Simulation summary

According to BEEF-vdW, Fe3Pd3Pt2 (Pmmm) (on the lattice of Fe3Pd3Ni2) has a net spin moment of 1.27 μ_B/atom. According to r2SCAN meta-GGA, In₃Mn₂Ni (P4/mmm, no. 123) has a net spin moment of 1.21 μ_B/atom. At the DFT-LDA level, Pu2Pt2Ga (P4/mbm) (remark: not the ground state) shows a net spin moment of 2.00 μ_B/atom. According to B3PW91, F₃MnTl (Pm3̄m, no. 221) (uniaxial [001] strain of -2%) has a net spin moment of 0.00 μ_B/atom. According to MS-PBEl, CoPt3Ni4 (P4/mmm) has a net spin moment of 0.78 μ_B/atom. At the HSEsol level, Ba3Mn2O3S4 (P63) shows a net spin moment of 0.50 μ_B/atom. According to DFT (PBEsol), FeGeO3 (Cmcm) has a net spin moment of 0.80 μ_B/atom. According to BEEF-vdW, RuPt4Ni3 (I4/mmm) has a net spin moment of 0.43 μ_B/atom. At the DFT (PBEsol) level, MgMnO₂ (P2₁/m, no. 11) ([100]–[010] shear strain: +0.75%) shows a net spin moment of 0.00 μ_B/atom. At the r2SCAN meta-GGA level, Fe₃In₄ (C2/m, no. 12) (at 4 GPa) shows a net spin moment of 0.00 μ_B/atom. At the DFT-LDA level, Cr3MnSe8 (R-3m) shows a net spin moment of 0.80 μ_B/atom. At the r2SCAN+D3(BJ) level, S₈V₃Zr (R3̄m, no. 166) shows a net spin moment of 0.26 μ_B/atom. At the vdW-DF-cx level, FeO₆Pb₂Zn (R3, no. 146) shows a net spin moment of 0.41 μ_B/atom. According to HSE06 hybrid DFT, CuP₂U (I4/mmm, no. 139) has a net spin moment of 0.49 μ_B/atom. As measured, CuP2U (I4/mmm) has a net moment of 0.245 μB/atom (by magnetic measurements, on a single crystal). According to r2SCAN meta-GGA, Co₂Ta (Fd3̄m, no. 227) (under biaxial strain of -0.75% in the (001) plane) has a net spin moment of 1.04 μ_B/atom. According to HSE06 hybrid DFT, Na6CrS4 (P63mc) has a net spin moment of 0.36 μ_B/atom. At the MS-PBEl level, KNdO₂ (R3̄m, no. 166) (under biaxial strain of +1.5% in the (101̄0) plane) shows a net spin moment of 0.75 μ_B/atom. According to PBEsol+SOC, AgAuCe₂Ge₂ (P3m1, no. 156) has a net spin moment of 0.31 μ_B/atom. At the DFT (PBEsol) level, CCrN₂Ti₂ (Fmm2, no. 42) (at 8 GPa) shows a net spin moment of 0.00 μ_B/atom. At the DFT (PBEsol) level, Co2NiCu5 (C2/m) shows a net spin moment of 0.41 μ_B/atom. At the MS2 level, As₂MnO₆ (P3̄1m, no. 162) shows a net spin moment of 0.56 μ_B/atom. According to AM05, AlNiO₆Sc₂ (R3, no. 146) has a net spin moment of 0.10 μ_B/atom. At the HSE06 hybrid DFT level, Ba₃Cl₂O₅Tb₂ (I4/mmm, no. 139) (under biaxial strain of -1.2% in the (110) plane) shows a net spin moment of 1.00 μ_B/atom. According to HISS, Ni₃Pd₃Pt₂ (Pmmm, no. 47) (using the Fe₂Pd₃Ni₃ cell parameters) (remark: doubtful: the cell isn't fully relaxed) has a net spin moment of 0.50 μ_B/atom.